Calculated properties

MgTaAu6 in P4/mmm (+2.4% biaxial strain in the (100) plane) was studied in OFR2, where its DOS near E_F (about ±0.2 eV) equals 0.552 states/eV per atom. CaIrO3-type Fe2O3 (-2.4% biaxial strain in the (001) plane) was studied in rMS-RPBEl, where its DOS near E_F (about ±0.2 eV) equals 0.474 states/eV per atom, its spin polarization P close to the Fermi level equals 28.17 % and its largest single-site spin moment (m_max) equals 4.015 μ_B. Measurements on unstrained Fe2O3 (α, R-3c) find an ordered moment of 4.9 μB (for Fe, 4.2 K). Within DFT-PBEsol, Pt3CuGe6 in R-3m, No. 166 (+1% uniaxial strain along [0001]) is found to have a DOS near E_F (about ±0.2 eV) of 0.340 states/eV per atom, a total energy per atom referenced to zero strain of 0.867 meV/atom and a uniaxial stress (tension positive) of 1.623 GPa. Within DFT-r2SCAN, Mg4CuGa in I422, No. 97 (+1.6% biaxial strain in the (110) plane) is found to have a DOS near E_F (about ±0.2 eV) of 0.328 states/eV per atom and an avg. in-plane stress (+ = tension) of 1.813 GPa. Within SCAN, Ti2NbMn3 in P4/mmm, No. 123 (-2.25% uniaxial strain along [001]) (remark: doubtful: the k-mesh, or the interpolation on it, may be too coarse) is found to have a DOS near E_F (about ±0.2 eV) of 0.934 states/eV per atom. AuBiOS in Cmme, No. 67 was studied in BLYP, where its DOS near E_F (about ±0.2 eV) equals 0.035 states/eV per atom. Hf3GeN in Cmcm, No. 63 (+1.6% biaxial strain in the (100) plane) was studied in r²SCAN-L, where its DOS near E_F (about ±0.2 eV) equals 0.389 states/eV per atom. ordered Ge0.5Sn0.5P0.5As0.5 in I212121, No. 24 was studied in DFT-PBEsol, where its DOS near E_F (about ±0.2 eV) equals 0.311 states/eV per atom. Within DFT-r2SCAN, CuIn2Bi in R3m, No. 160 (+1.2% biaxial strain in the (0001) plane) is found to have a DOS near E_F (about ±0.2 eV) of 0.405 states/eV per atom, a Fermi-surface average of v_F of 9.521 10⁵ m/s and an avg. in-plane stress (+ = tension) of 0.922 GPa. FeO in P63/mmc, No. 194 was studied in DFT-r2SCAN, where its DOS near E_F (about ±0.2 eV) equals 0.439 states/eV per atom, its Fermi-surface average of v_F equals 2.787 10⁵ m/s, its spin polarization P close to the Fermi level equals -94.47 % and its largest single-site spin moment (m_max) equals 3.468 μ_B. Measurements on FeO (Fm-3m) find an ordered moment of 4.03 μB (for Fe, for the composition Fe₀.₉₉O, at 8 K, by neutron diffraction, on a powder). Zr3HfCN3 in P4/mmm, No. 123 was studied in DFT-PBEsol, where its DOS near E_F (about ±0.2 eV) equals 0.291 states/eV per atom. Within SCAN, A15 V3Pt in Pm-3n, No. 223 is found to have a DOS near E_F (about ±0.2 eV) of 1.288 states/eV per atom. Within r²SCAN+rVV10, Pt2Co3Si4 in P3m1, No. 156 is found to have a DOS near E_F (about ±0.2 eV) of 0.545 states/eV per atom. Within DFT-r2SCAN, Nb3Cr in Immm, No. 71 is found to have a DOS near E_F (about ±0.2 eV) of 1.030 states/eV per atom, a Fermi-surface average of v_F of 4.137 10⁵ m/s and a ΔE (vs. C2/m phase) of 1.27 meV/atom. Within LAK, ordered Zr0.5Hf0.5WC2 in C2/m, No. 12 is found to have a DOS near E_F (about ±0.2 eV) of 0.262 states/eV per atom. MnCoPtAl in F-43m (-1% biaxial strain in the (110) plane) was studied in DFT-PBEsol, where its DOS near E_F (about ±0.2 eV) equals 0.242 states/eV per atom, its Fermi-surface average of v_F equals 6.739 10⁵ m/s, its spin polarization P close to the Fermi level equals 76.56 %, its largest single-site spin moment (m_max) equals 3.347 μ_B, its E_MCA (positive: easy axis, negative: easy plane) equals 0.056 meV/atom and its uniaxial magnetocrystalline anisotropy constant K_u (positive for easy axis) equals 0.704 MJ/m³.